DFT results

LDA gives O-site H (H$_\text{O}$) in alpha-tin(II) oxide [No. 129] (25% H doping, -0.75% biaxial strain in the (001) plane) a density of states N(E) averaged over approximately E$_{F}$ ± 0.4 eV of 0.313 states/eV per atom.
HSE06@PBE predicts that InI [Cmcm] has a calculated bandgap energy of 1.7 eV.
GGA-PBE gives a neutral C-site vacancy (v$_\text{C}$) in C2 Nb1 V1 [No. 166] (28-atom cell, μ$_{i}$ = μ$_{i}$(pure element)) a defect formation enthalpy ΔH$_{f}$ of -0.3 eV.
GGA-PBEsol gives a (100)-oriented ordered Ba$_{0.5}$Sr$_{0.5}$F$_{2}$ surface [No. 129] (6.3 Å slab) an electron affinity χ of 0.9 eV.
HSE gives a neutral O vacancy (next to 1 Tc) in Ag2ReTcO8 [I-4] (24-atom cell) a calculated largest E$_{g}$ near the Fermi energy of 2.135 eV and a calculated HOMO-LUMO gap of 2.135 eV.
LAK gives Al1 Cd1 Ga1 Se4 [No. 82] an electron band mass of 0.20 m_0.
HSEsol predicts that a (10$\bar{1}$0)-oriented wurtzite copper monochloride surface (13.2 Å slab) has a calculated bandgap energy of 2.6 eV. Experiment gives bulk CuCl (F-43m) an optical gap of 3.2 eV (Z3 exciton absorption).
MACE-MPA-0 (machine-learned potential) gives ordered Si$_{0.75}$Ge$_{0.25}$O$_{2}$ [No. 5] an atomic volume of 16 Å³ per atom.
Tersoff (force field) predicts that C1 Si7 [No. 215] has an alloy formation energy referenced to the Fd$\bar{3}$m phases of carbon and silicon of 84.44 meV/atom.
PBEsol+D3 predicts that the (010) surface of Ga2AlPAs2 [Imm2] (17.8 Å film) has an E$_{vac}$ − E$_{VBM}$ of 5.2 eV.
PET-MAD-S 1.6 (machine-learned potential) gives C3 Ge1 Si3 Sn1 [No. 8] a lowest zone-centre optic mode frequency (negative when imaginary) of 164.5 cm⁻¹.
GGA-PBE predicts that the (110) surface of NiCuZn2 [P4/mmm] (5.8 Å film) has a work function φ of 4.4 eV.
AM05 predicts that the (110) surface plane of magnesium monoxide (MgO) [No. 216] (8.2 Å slab) (remark: doubtful: it includes the strain energy of another functional's geometry) has a surface formation energy of 1.4 J m-2. As measured, MgO (Fm-3m) has a mean surface energy of 1 J/m² (298 K).
GGA-PBEsol predicts that a (11$\bar{2}$0)-oriented hcp rhenium surface [No. 194] (8.3 Å slab) has a density of states N(E) averaged over approximately E$_{F}$ ± 0.2 eV of 0.775 states/eV per atom.
rSCAN predicts that a (110)-oriented cubic cadmium monosulfide surface [No. 216] (4.2 Å slab) has a calculated direct band gap of 2.428 eV. Experiment gives bulk CdS (zincblende, F-43m) a band gap of 2.4 eV (300 K, direct).
PBE+D3(BJ) predicts that Bi1 S1 Sb1 Te2 [No. 160] has a harmonic average of the effective mass of holes over crystal directions of 0.165 m_0, an arithmetic mean of the Voigt and Reuss shear moduli of 24.04 GPa, a Hill-averaged Young's modulus of 60.16 GPa, an elastic constant C$_{11}$ of 81.17 GPa and an elastic constant C$_{12}$ of 25.84 GPa.